Computed values

With DFT (r2SCAN), we obtain for a thin film exposing the (100) face of ZrTiAs (about 8 Å thick, with Sc for the outermost Ti) a total magnetic moment per atom of 0.34 μ_B/atom.
Calculations on a thin film exposing the (100) face of ScNiC₂ (about 8 Å thick, with Cu for the outermost Ni) with DFT (r2SCAN) yield a total magnetic moment per atom of 0.10 μ_B/atom.
Calculations on Fe₉Ge [C2/m, #12] with HSE12s yield a total magnetic moment per atom of 2.64 μ_B/atom.
Calculations on the (0001) face of Ti₃In₂ [R3̄m, #166] (9.8 Å film) with DFT (PBEsol) yield a total magnetic moment per atom of 0.02 μ_B/atom.
With DFT (r2SCAN), we obtain for the (11-20) surface of FeCo6Pd [P3m1] (3.8 Å film) a total magnetic moment per atom of 1.92 μ_B/atom.
Calculations on the (110) face of CrFeCoGa [F4̄3m, #216] (8.0 Å film) with DFT (PBEsol) (remark: doubtful) yield a total magnetic moment per atom of 0.17 μ_B/atom.
With DFT (PBEsol), we obtain for Co₂PdAu₅Ni₆ [C2, #5] a total magnetic moment per atom of 0.47 μ_B/atom.
Calculations on the (001) surface of V2Ni3 [Cmcm] (6.1 Å film) with DFT (r2SCAN) yield a total magnetic moment per atom of 0.47 μ_B/atom.
With DFT (r2SCAN), we obtain for Ba₂Cu₂CoO₂S₂ [I4/mmm, #139] (remark: doubtful: the cells may be in different spin or electronic states, so their differences needn't come from the stated change) a total magnetic moment per atom of 0.31 μ_B/atom.
Calculations on MnFe2B [I-4] with hybrid DFT (HSE06) yield a total magnetic moment per atom of 2.21 μ_B/atom.
With hybrid DFT (HSE06), we obtain for the (001) face of Gd₂ZrO₅ [Cmcm, #63] (16.3 Å film) a total magnetic moment per atom of 1.75 μ_B/atom.
With DFT (PBEsol), we obtain for the (110) face of K₂IrCl₂Br₄ [C2/m, #12] (11.5 Å film) a total magnetic moment per atom of 0.11 μ_B/atom.
With DFT (r2SCAN), we obtain for KNaPuCl₆ [Cm, #8] (remark: doubtful: the cell isn't fully relaxed) a total magnetic moment per atom of 0.44 μ_B/atom.
Calculations on Ti₆IrCo [I4/mmm, #139] with DFT (PBEsol) yield a total magnetic moment per atom of 0.08 μ_B/atom.
Calculations on Ti₃Pd₂PtIn₃ [P6̄2m, #189] with AM05 yield a total magnetic moment per atom of 0.07 μ_B/atom.
Calculations on the (101̄1) face of Ce₂SeF₄ [R3̄m, #166] (10.5 Å film) with DFT (PBEsol) yield a total magnetic moment per atom of 0.29 μ_B/atom.
Calculations on Fe₃Ga₂ [R3̄m, #166] with EV93 yield a total magnetic moment per atom of 1.20 μ_B/atom.
Calculations on FeOs₂RuAl₈ [Pm, #6] with DFT (r2SCAN) yield a total magnetic moment per atom of 0.11 μ_B/atom.
Calculations on a thin film exposing the (001) face of MnNi₂ (about 11 Å thick ({100} on the underlying cubic axes), with Fe for the outermost Mn) with DFT (r2SCAN) yield a total magnetic moment per atom of 1.56 μ_B/atom.
Calculations on CoNi [P3̄m1, #164] with hybrid DFT (HSE06) yield a total magnetic moment per atom of 1.32 μ_B/atom. Experiment gives CoNi (alloy, Fm-3m) a saturation moment per atom of 1.235 μB (magnetic induction).
Calculations on the (101̄0) face of Mn₂ZnO₆ [P3̄1m, #162] (12.4 Å film) with DFT (r2SCAN) yield a total magnetic moment per atom of 0.44 μ_B/atom.
With DFT (PBEsol), we obtain for the (101̄1) face of Co₃Si₂ [P3̄m1, #164] (8.0 Å film) a total magnetic moment per atom of 0.20 μ_B/atom.
With HSE03, we obtain for the (0001) face of Fe₃As [P6₃/mmc, #194] (10.5 Å film) a total magnetic moment per atom of 2.29 μ_B/atom.
With PBEsol+U+SOC, we obtain for the (010) surface of ZnVO3 [Cmcm] (5.1 Å film) a total magnetic moment per atom of 0.20 μ_B/atom.